First-principles data

[PBEsol+U] uranium antimonide (USb2) in P4/nmm: density of states within about 0.4 eV of the Fermi energy = 2.151 states/eV per atom, largest local magnetic moment (spin contribution) = 1.812 Bohr magnetons [lab value: ordered moment = 1.9 μB (single crystal, for U, elastic neutron scattering)]
[vdW-DF-C09] Ti2NbNi3Cu3Al3 in Imm2: density of states within about 0.4 eV of the Fermi energy = 0.386 states/eV per atom
[r2SCAN] copper selenide (Cu9Se8) in Fm-3m: density of states within about 0.4 eV of the Fermi energy = 0.761 states/eV per atom
[r2SCAN] TiCoSi in Pnma, -2.4% biaxial strain in the (001) plane: density of states within about 0.4 eV of the Fermi energy = 0.715 states/eV per atom, E(ε) − E(0) = 16.20 meV/atom, mean biaxial stress (tension positive) = -8.405 GPa
[PBEsol] magnesium nickel oxide (MgNi2O5) in Cmcm, NSP calculation: density of states within about 0.4 eV of the Fermi energy = 0.734 states/eV per atom, energy with respect to the ferromagnetically initialized state = 9.57 meV per Ni atom
[r2SCAN] TaV3Ir2Co4 intermetallic in Amm2: density of states within about 0.4 eV of the Fermi energy = 0.868 states/eV per atom
[r2SCAN] W2Pt2AlCu intermetallic in P21/m, under biaxial strain of -3% in the (001) plane: density of states within about 0.4 eV of the Fermi energy = 0.432 states/eV per atom, E(ε) − E(0) = 33.32 meV/atom, mean biaxial stress (tension positive) = -13.04 GPa
[HSE06] Sr3Fe2O4F2 in I4/mmm (remark: doubtful: the run may have ended in a false, metastable or unconverged electronic or spin state): density of states within about 0.4 eV of the Fermi energy = 0.079 states/eV per atom, spin polarization P close to the Fermi level = -99.92 %
[SOGGA] NaCuCoTeSe in P3m1, at the lattice parameters of NaCuMnTeSe: density of states within about 0.4 eV of the Fermi energy = 0.870 states/eV per atom, spin polarization P close to the Fermi level = -50.02 %, largest local magnetic moment (spin contribution) = 2.029 Bohr magnetons
[PBEsol] LuSe2 in Pmmn, +1.5% uniaxial strain along [100] (remark: doubtful: the cells may differ in a second way, such as a distortion that only some of them made, so their differences needn't come from the stated change): density of states within about 0.4 eV of the Fermi energy = 0.087 states/eV per atom, stress along the uniaxial loading direction (positive for tension) = -0.068 GPa
[PBEsol] Ta6CrOsRu4 intermetallic in Immm: density of states within about 0.4 eV of the Fermi energy = 0.878 states/eV per atom
[HSE06] Pt4Ni3Sn intermetallic in I4/mmm, FM: density of states within about 0.4 eV of the Fermi energy = 0.337 states/eV per atom, spin polarization P close to the Fermi level = -41.81 %, largest local magnetic moment (spin contribution) = 1.249 Bohr magnetons
[PBEsol] Ti7Mo6 intermetallic in R-3m: density of states within about 0.4 eV of the Fermi energy = 1.067 states/eV per atom
[PBEsol] magnesium iridium oxide (MgIr2O6) in Cmmm: density of states within about 0.4 eV of the Fermi energy = 0.499 states/eV per atom, configurational energy (P42/mnm ordering taken as zero) = 27.96 meV/atom
[HSE06] CrCu5 intermetallic in Cm: density of states within about 0.4 eV of the Fermi energy = 0.243 states/eV per atom, largest local magnetic moment (spin contribution) = 3.815 Bohr magnetons
[r2SCAN] Hf7AlC2N2 in Pmm2, P = 16 GPa: density of states within about 0.4 eV of the Fermi energy = 0.429 states/eV per atom